Calculated properties

compound & space group & system & experiment & functional & volume [Å³ per atom] \\
\hline
orthorhombic Ag$_4$Bi & Ccce & under 1 GPa pressure & - & r²SCAN & 21 \\
monoclinic Sc$_5$InN$_6$ & C2/m & - & - & PET-MAD-S 1.6 (machine-learned potential) & 12 \\
Zr4GeP7 & Pm & - & - & r²SCAN & 17 \\
rhombohedral Mg$_2$HfGeO$_6$ & R3 & (0001) biaxial strain, ε = +2.25% & - & PET-OMat-S+D3(BJ) (machine-learned potential) & 11 \\
rh-In$_2$O$_3$ & - & (0001) biaxial strain, ε = +1% & unstrained In2O3 (R-3c): volume = 12.61 Å³/atom (diffraction) & GGA-PBE & 13 \\
tetragonal TiVO$_4$ & I4$_1$md & (001) biaxial strain, ε = +0.75% & - & MACE-MPA-0 (machine-learned potential) & 11 \\
Cu11Ni & P-6m2 & - & - & GGA-PBE & 12 \\
trigonal Ti$_4$Al$_2$CN & P$\bar{3}$m1 & (10$\bar{1}$0) biaxial strain, ε = -1.2% & - & PET-OMAD-S (machine-learned potential) & 13 \\